Sr$_2$Ni$_4$MgZn$_5$ in #65 / AM05 / theoretical E$_{gap}$ 0.00 eV
InGa$_2$AlAs$_4$ in #5 / HSE06 / theoretical E$_{gap}$ 1.39 eV
Zr$_5$Ni$_2$ in #15, (100)-oriented surface, 7.6 Å thick layer / r2SCAN / theoretical E$_{gap}$ 0.00 eV
Rh2Pt in I4/mmm, (100) surface, 9.5 Å film / HSE12 / theoretical E$_{gap}$ 0.00 eV
TiNb4C4 in I4/m, (001) surface, 6.7 Å film / HSE06 / theoretical E$_{gap}$ 0.00 eV
Sr$_2$Mg$_2$GaSn in #26 / HSE06 / theoretical E$_{gap}$ 0.00 eV
Mg$_8$Au$_3$Bi$_2$ in #65, (010)-oriented surface, 21.9 Å thick layer / PBEsol / theoretical E$_{gap}$ 0.00 eV
LaIr$_2$B$_2$C in #139, (100)-oriented surface, 7.7 Å thick layer / HSE06 / theoretical E$_{gap}$ 0.00 eV
La$_2$NiS in #63, (001)-oriented surface, 6.2 Å thick layer / HSE06 / theoretical E$_{gap}$ 0.00 eV
Rh$_5$Zn, (101) surface slab, ≈10-Å-thick layer, film plane {331} in the underlying cubic frame / HSE12s / theoretical E$_{gap}$ 0.00 eV
B1 cerium antimonide / HSE06 / theoretical E$_{gap}$ 0.00 eV [lab value: band gap = 0 eV (a metal, no gap)]
Cd2ZnSe3 in Imm2, (010) surface, 12.6 Å film / HSE06 / theoretical E$_{gap}$ 2.12 eV [lab value: bulk Cd2ZnSe3 (alloy, P63mc): band gap = 1.99 eV (295 K, photoluminescence)]
HfZrPd$_2$Ge$_2$ in #31 / HISS+SOC / theoretical E$_{gap}$ 0.00 eV
Sc4PdAg3 in P4/mmm, (110) surface, 4.7 Å film / r2SCAN / theoretical E$_{gap}$ 0.00 eV
In$_2$AlSb$_3$ in #59, (100)-oriented surface, 5.0 Å thick layer / LDA / theoretical E$_{gap}$ 0.00 eV
Mg$_2$ZnS$_2$Se in #36, (100)-oriented surface, 6.0 Å thick layer / HISS / theoretical E$_{gap}$ 4.21 eV